First-principles data

- tetragonal Ni2PdPtFe2 (P4/mmm), (110)-oriented surface, film 5.6 angstroms in thickness: HISS calculated band gap 0.00 eV
- Rb2TlAs (Amm2): HSE06 calculated band gap 0.68 eV
- monoclinic BiYIr4O12 (C2/m): HISS (remark: doubtful: this method may have relaxed the cell to another structure than the given one) calculated band gap 0.26 eV
- tetragonal Nb5S4 (I4/m), (101)-oriented surface, film 6.2 angstroms in thickness: r2SCAN+SOC calculated band gap 0.00 eV
- tetragonal NaCsTe (P4/nmm): HISS calculated band gap 3.12 eV
- tetragonal Al2AuSc3 (P4/mmm), (110)-oriented surface, film 4.8 angstroms in thickness: r²SCAN calculated band gap 0.00 eV
- cubic ZnCoY2 (Fm-3m), (110)-oriented surface, film 7.2 angstroms in thickness: HSE06 calculated band gap 0.00 eV
- monoclinic Pd3Co3V4 (Pm): r²SCAN calculated band gap 0.00 eV
- trirutile nickel(II) antimonate: HSE06 calculated band gap 2.65 eV; vs measured: NiSb2O6 (tetragonal trirutile, P42/mnm): band gap = 3.2 eV (powder, nanostructure, UV-vis absorption)
- triclinic Nb2Cu3O8 (P-1): HSE06 (remark: not the ground state) calculated band gap 2.92 eV; vs measured: Nb2Cu3O8 (P-1): band gap = 2.5 eV (film, 145 nm, 295 K, UV-vis absorption edge)
- NaLiAl2Se4 (I-4): TASK calculated band gap 4.93 eV
- orthorhombic LiO3 (lithium ozonide) (Imm2), (100)-oriented surface, film 5.4 angstroms in thickness: PBEsol calculated band gap 1.01 eV